PET-OMAD-S (machine-learned potential) gives BeAg2HfTe3Se (space group P1) a volume of 28 Å³/atom.

r²SCAN predicts that NbTa₂V (space group Fm3̄m) has a volume of 17 Å³/atom.

HISS gives Cu2InAlS4 (space group I-42m) (-3% uniaxial strain along [001]) a volume of 20 Å³/atom.

rVV10 predicts that ZrGaAl2 (space group I4/mmm) (at 15 GPa) has a volume of 16 Å³/atom.

rVV10 predicts that ordered PtSe₁.₅Te₀.₅ (space group P3m1) (+2% uniaxial strain parallel to [11̄00]) has a volume of 23 Å³/atom.

r²SCAN+D3(BJ) gives orthorhombic mercury monoxide (+1% equibiaxial strain in (001)) a volume of 16 Å³/atom. Experiment gives unstrained HgO (Pnma) a volume of 16.07 Å³/atom (diffraction).

r²SCAN predicts that rutile-type zirconium(IV) oxide (+1% equibiaxial strain in (001)) has a volume of 13 Å³/atom. Experiment gives unstrained ZrO2 (P21/c) a volume of 11.73 Å³/atom (298 K, diffraction).

r²SCAN predicts that copper germanium sulphide (space group Imm2) has a volume of 18 Å³/atom.

HSE06 gives Ag4SrAs2 (space group R-3m) a volume of 21 Å³/atom.

PET-OMAD-S (machine-learned potential) gives CScSnZr (space group P6̄m2) a volume of 18 Å³/atom.

PBEsol gives Al₃Co₂Cu₂Ru (space group I4mm) (remark: doubtful: it relaxed to a cell whose proportions differ from the given one's by over 8%) a volume of 12 Å³/atom.

PET-OMAD-S+D3(BJ) (machine-learned potential) predicts that BGaP₂ (space group R3m) (+1% equibiaxial strain in (0001)) has a volume of 15 Å³/atom.